Formula  Space group  System  Method  Remark  Volume [Å³ per atom]  experiment
In4SSeTe2  P3m1, #156  -  vdW-DF-C09  -  31.6  -
CTi  P63mc, #186  -  RPBE  -  12.2  CTi (Fm-3m): volume = 10.13 Å³/atom (diffraction)
Cu2GeMg2O8Si  Imm2, #44  +1.2% isotropic strain within the (100) plane  PBEsol  -  9.9  -
AlInN4Y2  P-4m2, #115  -  MACE-MPA-0 (machine-learned potential)  -  15.0  -
GeSi  P-3m1, #164  -  PET-MAD-S 1.6 (machine-learned potential)  -  21.4  -
vacancy-ordered double perovskite Cl6K2Ti  -  uniaxial strain ε = +0.8% along [110]  PET-OMAD-S (machine-learned potential)  -  25.7  unstrained Cl6K2Ti (Fm-3m): volume = 26.08 Å³/atom (diffraction)
cubic SrTiO3  Pm-3m  -  WC  -  11.8  volume = 11.91 Å³/atom (diffraction)
AgAsCa  P63/mmc, #194  -  PBEsol  -  21.7  AgAsCa (P-62m): volume = 21.32 Å³/atom (diffraction)
LuO7Si2Y  C2, #5  uniaxial strain ε = +1% along [001]  PBE  -  13.1  -
CsGaOTe  Pmm2, #25  -  PBEsol  -  28.8  -
Ge7Si4Sn3  R3m, #160  -  PBE  -  25.2  -
Zr5NbN6  P-3m1  -  r2SCAN  -  11.8  -
B1-MoN  Fm-3m  -  r2SCAN  -  10.1  MoN (P63mc): volume = 10.01 Å³/atom (diffraction)
MgO2Zn  R3m, #160  -3% isotropic strain within the (0001) plane  PET-MAD-S 1.6+D3(BJ) (machine-learned potential)  -  11.2  -
Au  I4/mmm, #139  -  SevenNet-0 (machine-learned potential)  -  18.4  Au (Fm-3m): volume = 16.88 Å³/atom (293 K, diffraction)
GaInO3  R3c, #161  ordered R3 structure with 100% unlike-atom pairs  SevenNet-l3i5+D3(BJ) (machine-learned potential)  -  11.3  GaInO3 (P63/mmc): volume = 11.42 Å³/atom (diffraction)
SC16 AsGa  -  at a pressure of 2 GPa  PBEsol  -  20.2  AsGa (F-43m) at ambient pressure: volume = 22.59 Å³/atom (diffraction)
HfNbP2  P-6m2, #187  -  PBEsol  -  16.7  -
Ba4O15PbTi5  P4/mmm, #123  uniaxial strain ε = -1.5% along [110]  PBE  -  12.8  -
CdS2SeZn2  P3m1, #156  -  PBEsol+D3(BJ)  -  21.4  -
SiTi  F-43m, #216  at a pressure of 12 GPa  LDA  -  19.7  -
Y2ScGaN4  I4/mmm  -  PBE  -  13.1  -
Mg2O4Si  Fd-3m, #227  -  LDA  -  9.2  volume = 9.36 Å³/atom (diffraction)
BInSb2  P-4m2, #115  -  r2SCAN  -  26.0  -
MoSi4Ti2W  Pm, #6  +1% isotropic strain within the (001) plane  PET-MAD-S 1.6 (machine-learned potential)  doubtful: it relaxed to a cell whose proportions differ from the given one's by over 8%  14.5  -
Ga4Al3P7  R3m  -  PET-OMat-S (machine-learned potential)  -  20.9  -
C4ScTi3  Cmmm, #65  -1.5% isotropic strain within the (010) plane  PBE  -  10.5  -
F6GeNaTl  F-43m, #216  -  PBEsol  -  15.8  -
In5P4Sb  I-4, #82  -  GFN1-xTB (tight binding)  -  27.8  -
In2PBi  P3m1  -  PBEsol  -  31.2  -
BiRbTl2  Fm-3m, #225  +1.6% isotropic strain within the (001) plane  LDA  -  32.1  -
InGa2As3  I-4m2  +1.6% biaxial strain in the (001) plane  PBEsol  -  24.9  -